Task: estimate the r²SCAN result for rhombohedral BiAl(BO3)2 (R-3).
Answer: atomic volume 10 A^3/atom

Q: What does r²SCAN give for monoclinic Na3YCl6 (P2_1/c)?
A: The modulus of rigidity (G) is 11 GPa and the modulus of elasticity in tension is 28 GPa.

Q: What does r2SCAN+rVV10 give for BaTe2O6 (Cmcm)?
A: The theoretical band-gap energy is 2.5 eV.

Task: estimate the r2SCAN+U result for monoclinic MgCoF6 (C2/m).
Answer: ΔHf -2.5 eV per atom

Task: estimate the r²SCAN result for Ag6CdF12 (R-3).
Answer: largest site-resolved magnetic moment 0.41 μ_B, saturation magnetisation μ_0M_s 0.16 T, absolute value of the spin polarization at EF 100 % and energy change from FM to the most stable non-FM ordering 7 meV per magnetic atom

Task: estimate the r2SCAN+rVV10 result for orthorhombic Hg2ZnTeS2 (Cmc2_1).
Answer: magnetic moment per atom 0.0 Bohr magnetons per atom

Q: What does r²SCAN give for rhombohedral Cd3In2Se6 (R3)?
A: The theoretical band-gap energy is 1.2 eV.

Q: What does r²SCAN give for Nd2Cu2Hg (Cmmm)?
A: The bulk modulus B is 68 GPa.

Task: estimate the r²SCAN result for tetragonal MgNi4As2(3 0 1) (P4_2/mnm) (without spin polarization).
Answer: workfunction 4.2 eV

Task: estimate the r²SCAN result for Nb5C2 (C2/c).
Answer: bulk modulus B 221 GPa

Task: estimate the r²SCAN result for hexagonal CaNi5(21-31) (P6/mmm).
Answer: surface energy γ 1.8 J/m²

Q: What does r²SCAN give for tetragonal NdNiC (P4_2/mmc)?
A: The modulus of rigidity (G) is 53 GPa and the modulus of elasticity in tension is 141 GPa.

Q: What does the RPA on formation and cohesion (on r2SCAN's orbitals) give for trigonal CaSb4Te7 (P-3m1)?
A: The E_coh (RPA) is 2.71 eV per atom and the ΔEf^RPA is -0.37 eV per atom.

Q: What does r²SCAN give for orthorhombic YZr3N4 (Cmmm)?
A: The mass density is 6.91 g/cm³, the signed distance to the hull of all other phases (positive above) is 22 meV/atom, the cohesive energy of the solid is 6.98 eV per atom and the total density of states (TDOS) at EF is 0.29 per eV per atom.

Q: What does r²SCAN give for ScAlO3 perovskite (Pnma)?
A: The electron–phonon contribution to dE_g/dT near 300 K (r2SCAN phonons, no thermal expansion) is -0.534 meV/K.

Task: estimate the r2SCAN+rVV10 result for SrHI (P4/nmm).
Answer: atomic volume 26 A^3/atom
In experiments on it, the volume is 26.91 Å³/atom (diffraction).

Task: estimate the r²SCAN result for ThPd3 (Pm-3m).
Answer: ΔHf -0.9 eV per atom
In experiments on ThPd3 (P63/mmc), the formation enthalpy is -344.4 kJ/mol (high-temperature direct synthesis calorimetry).

Q: What does diffusion Monte Carlo on cohesion (with LDA's fixed nodes) give for tetragonal Al2SbP (I-42d)?
A: The cohesive energy E_coh from diffusion quantum Monte Carlo is 3.76 eV per atom.

Task: estimate the r²SCAN result for hexagonal Sc3Ni2Al3 (P-62m).
Answer: ΔHf -0.5 eV per atom

Q: What does r²SCAN give for orthorhombic CoInSn(1 0 2) (Pnma)?
A: The surface energy γ is 0.8 J/m².

Task: estimate the r2SCAN+rVV10 result for AgMg2GaSe4 (I-42m).
Answer: magnetic moment per atom 0.0 Bohr magnetons per atom

Q: What does r²SCAN give for Er2Os3Ir (P63/mmc)?
A: The bulk modulus B is 229 GPa.

Q: What does r²SCAN give for Hf3Ni2Si3 (Cmcm)?
A: The bulk modulus B is 180 GPa.

Q: What does r²SCAN give for orthorhombic Co6Al5Si (Cmmm)?
A: The modulus of rigidity (G) is 129 GPa and the modulus of elasticity in tension is 317 GPa.

Task: estimate the r²SCAN result for MnCoSi2 (P21).
Answer: largest site-resolved magnetic moment 1.79 μ_B, saturation magnetisation μ_0M_s 0.54 T, absolute value of the spin polarization at EF 68 % and energy change from FM to the most stable non-FM ordering 17 meV per magnetic atom

Q: What does r²SCAN give for hexagonal Sc2In (P6_3/mmc)?
A: The bulk modulus B is 71 GPa.

Q: What does HSE06+D3 give for C16H12N2ClF (P-1)?
A: The theoretical direct gap Eg^dir is 2.72 eV, the mass density is 1.44 g/cm³ and the signed distance to the hull of all other phases (positive above) is 272 meV/atom.

Task: estimate the r²SCAN result for orthorhombic LaRe2Si2 (Imma).
Answer: theoretical band-gap energy 0.0 eV

Q: What does the RPA on formation and cohesion (on r2SCAN's orbitals) give for rhombohedral GaF3?
A: The ΔEf^RPA is -2.81 eV per atom and the E_coh (RPA) is 4.04 eV per atom.
Experimentally, GaF3 (R-3c) has a formation enthalpy of -1174.9 kJ/mol (298.15 K) and a cohesive energy of 4.35 eV per atom (heats of formation).

Q: What does HSE give for orthorhombic PbAl2O5 (Cmcm)?
A: The theoretical direct gap Eg^dir is 3.28 eV.

Task: estimate the AFQMC on cohesion (with the RPA's size correction) result for MgGeAs2 (I-42d).
Answer: atomisation energy per atom calculated with AFQMC 3.22 eV per atom and correlation fraction of the cohesive energy (E_coh^corr/E_coh) 50 %

Task: estimate the r²SCAN result for cubic SrTiO3.
Answer: bulk modulus B 190 GPa
When SrTiO3 (Pm-3m) is measured, the bulk modulus is 176 GPa.